Simulation summary

Pb3Si3N8 (P-6) was studied in WC, where its formation energy equals 0.1 eV/atom. Within r2SCAN, Y3AlTe6 (R-3) (at 4 GPa) is found to have a volume of 30 Å³/atom. Within r2SCAN, BaZrPd2Sb2 (P-3m1) (+3% biaxial strain parallel to (0001)) is found to have a strain normal to the (0001) plane of -2.607 %. NaPbMnH6 (F-43m) was studied in MACE-MPA-0 (machine-learned potential), where its volume equals 11 Å³/atom. Within MACE-MPA-0 (machine-learned potential), Ce2PtRh5B2 (I4/mmm) is found to have a formation energy of -0.8 eV/atom. Within PBEsol, ScTiRu6B (P4/nmm) is found to have a reflectance at 589 nm of 60.19 %, an extinction coefficient at 589 nm of 3.897, a refractive index at 193 nm of 1.083 and an extinction coefficient at 193 nm of 2.235. Within HSE06, Mo2WN (P63/mmc) (remark: doubtful: it includes the strain energy of another functional's geometry) is found to have a formation energy of 0.1 eV/atom. Au2InBi2 (P21/m) (+1.6% biaxial strain parallel to (100)) was studied in PBEsol (remark: doubtful), where its density of states within about 0.2 eV of the Fermi level equals 0.374 states/eV per atom. Within MS-B86bl, CH7B3O (P-1) is found to have a theoretical smallest direct gap of 4.718 eV. Within PET-OMat-S+D3(BJ) (machine-learned potential), Ba2PbZr3O9 (C2) (+3.6% biaxial strain in the (100) plane) is found to have a volume of 16 Å³/atom. Within PBEsol, LaCdPS (R-3m) is found to have a lowest optical phonon at the zone centre (negative if imaginary) of 52.88 cm⁻¹. Within r2SCAN, a nanosheet of TaSSe (+1% uniaxial strain along the shortest lattice vector) is found to have a mean distance to the nearest neighbour of 2.511 Å, a height between the outermost atoms of 3.196 Å, a shortest distance from Se to its first shell of neighbours of 2.599 Å, a longest distance from Se to its first shell of neighbours of 2.610 Å and a transverse strain in the plane of -0.343 %. C4H5BrN2O (P-1) (under 3 GPa pressure) was studied in HISS, where its theoretical band gap equals 5.1 eV. Ti5MoFe6 (Immm) was studied in PBEsol, where its lattice constant a equals 4.133 Å, its lattice constant b equals 5.839 Å, its lattice constant c equals 12.39 Å, its density equals 7.446 g/cm³, its mean distance to the nearest neighbour equals 2.525 Å and its shortest distance from Fe to its first shell of neighbours equals 2.523 Å. TlAlPAs (Cm) (on the lattice of InAlPAs) was studied in M06, where its theoretical smallest direct gap equals 1.718 eV. EuZnIn (Imm2) (+1.6% biaxial strain parallel to (001)) was studied in PBEsol, where its theoretical band gap equals 0.0 eV. Zn7Se6Te (R3m) was studied in PBEsol, where its hole mass (harmonic mean over directions) equals 0.263 m_e. Within r2SCAN+SOC, Zr2VW3 (P4/mmm) is found to have a formation energy of 0.2 eV/atom. CoPd5Si3 (I-4m2) was studied in PBEsol, where its density equals 8.612 g/cm³, its mean distance to the nearest neighbour equals 2.393 Å, its lattice constant a equals 3.947 Å, its lattice constant c equals 16.72 Å and its mean distance from the Pd site to its first shell of neighbours equals 2.629 Å. Y6Cu4AgAu (I4/mmm) was studied in PBEsol+SOC, where its theoretical band gap equals 0.0 eV. Within PBEsol+D3(BJ), Au2ZnSiS2Te2 (C2) (remark: doubtful: it includes the strain energy of another functional's geometry) is found to have a formation energy of -0.1 eV/atom. Within rev-vdW-DF2, GaS (R-3m) ([11-20] axis strained uniaxially by +1.2%) is found to have a volume of 22 Å³/atom. Experiment gives unstrained GaS (P63/mmc) a volume of 21.57 Å³/atom (diffraction). Within PBEsol, AuIn4 (I41/a) is found to have a density of states within about 0.2 eV of the Fermi level of 0.409 states/eV per atom. Within r2SCAN, Cd5Be3S7Te (Cm) is found to have a formation energy of -0.8 eV/atom. Ba2Ti2O5 (Pmmm) was studied in MACE-MPA-0 (machine-learned potential), where its formation energy equals -3.0 eV/atom. Within HSE06, CsBrF6 (R-3m) ([0001] axis strained uniaxially by +1.5%) is found to have a mean transverse strain of -0.456 %. Within PBEsol, Cs2AuH5 (I4mm) (-3% biaxial strain parallel to (001)) is found to have a volume of 21 Å³/atom. Ir8Ni (I4/mmm) (+2% (110) biaxial strain, out-of-plane dimension fixed) was studied in LDA, where its density of states within about 0.2 eV of the Fermi level equals 1.194 states/eV per atom. Within HSE06, In2SnAs (P63/mmc) is found to have a density of states within about 0.2 eV of the Fermi level of 0.347 states/eV per atom, a shear modulus (Hill average) of 25.28 GPa, a Young's modulus (Hill average) of 65.12 GPa, an elastic constant C11 of 82.23 GPa, an elastic constant C12 of 40.03 GPa and an elastic constant C13 of 31.06 GPa. Ni4CoAl5 (P4/mmm) was studied in SevenNet-0 (machine-learned potential), where its volume equals 12 Å³/atom. YNi2Ga (P63/mmc) (-3% biaxial strain parallel to (0001)) was studied in r2SCAN, where its strain normal to the (0001) plane equals 2.698 %. Within HSEsol, TaNbNi (Fmmm) is found to have a volume of 15 Å³/atom.